Calculated properties

Calculations on ilmenite-type sodium niobate with DFT (r2SCAN) yield a calculated band gap of 4.43 eV. As measured, NaNbO3 (orthorhombic perovskite, Pbcm) has a band gap of 3.45 eV. Calculations on α-gallium oxide (R-3c) with DFT (PBE) yield a calculated band gap of 2.41 eV. In experiments on Ga2O3 (R-3c), the band gap is 5.1 eV (α, corundum). Calculations on rhombohedral CdSiN2 (R3m) with DFT (PBE) yield a calculated band gap of 0.00 eV. With HSE06@PBE, we obtain for a (110)-oriented zinc-blende aluminum nitride surface (7.7 Å thick layer) a calculated band gap of 3.61 eV. When bulk AlN (zincblende, F-43m) is measured, the band gap is 5.4 eV (298 K). Calculations on an atomically thin sheet of monoclinic CdGeI4 (Pm) (number of layers: 1) with DFT (LDA) yield a calculated band gap of 1.84 eV. Calculations on a (11-20)-oriented trigonal ordered In0.5Al0.5P0.5Sb0.5 surface (P3m1) (8.5 Å thick layer) with DFT (PBE) yield a calculated band gap of 0.92 eV. With hybrid DFT (HSE06), we obtain for Al3GaN4 (Cm) a calculated band gap of 4.68 eV. Measurements on Al0.75Ga0.25N (alloy, wurtzite, P63mc) find a band gap of 5.25 eV (film, 300 K, deep-UV photoluminescence). Calculations on cubic TaZr3C4 (Pm-3m) with DFT (LDA) yield a calculated band gap of 0.00 eV. Calculations on a (100)-oriented orthorhombic ordered Hf0.5Ti0.5O2 surface (Pmma) (3.9 Å thick layer) with WC yield a calculated band gap of 2.68 eV. As measured, Hf0.5Ti0.5O2 (orthorhombic, Pbcn) has an optical gap of 3.42 eV (film, annealed, indirect allowed transition, XPS Hf:Ti 0.38:0.62, optical absorption). Calculations on monoclinic sodium orthoantimonate (P2/c) with hybrid DFT (HSE06) yield a calculated band gap of 3.72 eV. With HSE06@PBE, we obtain for the (110) face of cassiterite (tin dioxide) (10.1 Å thick layer) a calculated band gap of 2.19 eV. As measured, bulk SnO2 (P42/mnm) has a band gap of 3.47 eV (298 K). Calculations on wurtzite indium nitride (P6_3mc) with DFT (r2SCAN) (remark: doubtful: so small a gap may close between the k-points) yield a calculated band gap of 0.10 eV. When InN (P63mc) is measured, the band gap is 0.69 eV (wurtzite, 298 K). Calculations on a (11-20)-oriented rhombohedral lithium niobate surface (R3c) (10.1 Å thick layer) with HSE06@PBE yield a calculated band gap of 5.07 eV. As measured, bulk LiNbO3 (trigonal, R3c) has a band gap of 4.0 eV. Calculations on a (100)-oriented ferroelectric orthorhombic hafnium oxide surface (10.4 Å thick layer) with DFT (PBEsol) yield a calculated band gap of 4.18 eV. As measured, bulk HfO2 (P21/c) has a band gap of 5.9 eV. Calculations on rhombohedral ordered PbSe0.5Te0.5 (R-3m) with HSE06@PBE yield a calculated band gap of 0.94 eV. Experimentally, PbSe0.5Te0.5 (alloy, Fm-3m) has a band gap of 0.3 eV (300 K, optical gap). Calculations on a (11-20)-oriented trigonal ordered Mg0.5Hg0.5Se surface (P3m1) (6.4 Å thick layer) with HSE06@PBE yield a calculated band gap of 2.56 eV. Calculations on rhombohedral AlTlZnO4 (R3m) with HSE06@PBE yield a calculated band gap of 2.36 eV. With DFT (r2SCAN), we obtain for a (100)-oriented monoclinic CuAl surface (C2/m) (11.3 Å thick layer) a calculated band gap of 0.00 eV. As measured, bulk CuAl (body-centered orthorhombic) has a band gap of 0 eV (metallic, no gap). With DFT (PBE), we obtain for the (110) surface of PtPd (I41/amd) (5.6 Å film) a calculated band gap of 0.00 eV. With HSE06@PBE, we obtain for tetragonal ordered Sr0.5Ca0.5Au2O4 (I-4) a calculated band gap of 3.28 eV. With DFT (PBE), we obtain for rhombohedral B4N2AsP (R3m) a calculated band gap of 0.00 eV. Calculations on the (110) surface of Pb5Se3Te2 (C2/m) (8.3 Å film) with DFT (PBE) yield a calculated band gap of 0.94 eV. With HSE06@PBE, we obtain for a (100)-oriented monoclinic ordered Ge0.25Si0.75 surface (P2/m) (12.8 Å thick hydrogen-passivated film) a calculated band gap of 1.48 eV. Calculations on Lu2TaNbO8 (P2) with hybrid DFT (HSE06) yield a calculated band gap of 5.08 eV.